MgHgZn2Te4 (space group P3m1), -3% biaxial strain in the (0001) plane; PBEsol (remark: without LO-TO splitting); top zone-centre optical mode 287 cm^-1
tetragonal CsRb$_3$Se$_2$ (space group P$\bar{4}$m2); HSE06 (remark: without LO-TO splitting); top zone-centre optical mode 107 cm^-1
InAl5N6 (space group R3); PBEsol (remark: without LO-TO splitting); top zone-centre optical mode 737 cm^-1
tetragonal La$_5$TiIn$_2$N$_2$ (space group I4/mmm); HISS (remark: without LO-TO splitting); top zone-centre optical mode 518 cm^-1
tetragonal LaHfPd$_2$ (space group P4/mmm); MACE-MPA-0 (machine-learned potential) (remark: without LO-TO splitting); top zone-centre optical mode 128 cm^-1
Co2FePb (space group Fm-3m); HSE06 (remark: without LO-TO splitting); top zone-centre optical mode 189 cm^-1
cubic NbAgCu$_4$ (space group F$\bar{4}$3m); PET-OMAD-S (machine-learned potential) (remark: without LO-TO splitting); top zone-centre optical mode 359 cm^-1
cubic palladium monosilicide (PdSi) (space group Pm$\bar{3}$m); LDA (remark: without LO-TO splitting); top zone-centre optical mode 164 cm^-1
InS (space group R-3m), -2% biaxial strain in the (0001) plane; PET-OMAD-S+D3(BJ) (machine-learned potential) (remark: without LO-TO splitting); top zone-centre optical mode 327 cm^-1; vs measured: unstrained InS (Pnnm): highest zone-centre phonon 317.6 cm⁻¹ (single crystal, 300 K, Raman scattering)
Sn2SSeTe2 (space group #156), +2% (0001) biaxial strain; r2SCAN+D3(BJ) (remark: without LO-TO splitting); top zone-centre optical mode 263 cm^-1
monoclinic Pb$_4$GeSn$_3$ (space group Cm); PBEsol (remark: without LO-TO splitting); top zone-centre optical mode 184 cm^-1
monoclinic dialuminum trisulfide (Al$_2$S$_3$) (space group C2/m); PBEsol (remark: without LO-TO splitting); top zone-centre optical mode 474 cm^-1
monoclinic Al$_2$Se$_5$ (space group C2/m), -3% strain along the [010] axis, no transverse cell relaxation; LDA (remark: without LO-TO splitting); top zone-centre optical mode 453 cm^-1
tetragonal Sc$_8$Zr$_2$ZnHg (space group I4/mmm), under uniaxial strain of +2% in the [110] direction; PET-OMAD-S (machine-learned potential) (remark: without LO-TO splitting); top zone-centre optical mode 206 cm^-1
Sn4Si3C (space group P3m1); PBEsol (remark: without LO-TO splitting); top zone-centre optical mode 535 cm^-1
hexagonal Sr$_2$NiCuSb$_2$ (space group P$\bar{6}$m2), +2.4% biaxial strain parallel to (0001); PBEsol (remark: without LO-TO splitting); top zone-centre optical mode 183 cm^-1
rhombohedral CoNiGe$_2$Si$_2$ (space group R$\bar{3}$m); PBEsol (remark: without LO-TO splitting); top zone-centre optical mode 327 cm^-1
B1 gallium mononitride, +3% biaxial strain parallel to (110); GFN1-xTB (tight binding) (remark: without LO-TO splitting); top zone-centre optical mode 93 cm^-1; vs measured: unstrained GaN (F-43m): highest zone-centre phonon 552 cm⁻¹
rhombohedral Hf$_3$Te$_2$Se (space group R32); optB88-vdW (remark: without LO-TO splitting); top zone-centre optical mode 193 cm^-1
Al4BAs4Sb (space group R3m); SevenNet-0 (machine-learned potential) (remark: without LO-TO splitting); top zone-centre optical mode 523 cm^-1
rhombohedral Pb$_2$Zn$_3$S$_3$Te$_2$ (space group R3m); PBEsol (remark: without LO-TO splitting); top zone-centre optical mode 298 cm^-1
hexagonal Mg$_3$Ir$_2$PdIn$_3$ (space group P$\bar{6}$2m); PBEsol (remark: without LO-TO splitting); top zone-centre optical mode 301 cm^-1
hexagonal CuPd (space group P$\bar{6}$m2); PET-OMAD-S (machine-learned potential) (remark: without LO-TO splitting); top zone-centre optical mode 248 cm^-1
monoclinic MnSnS$_4$ (space group P2/m); r2SCAN+rVV10 (remark: without LO-TO splitting); top zone-centre optical mode 357 cm^-1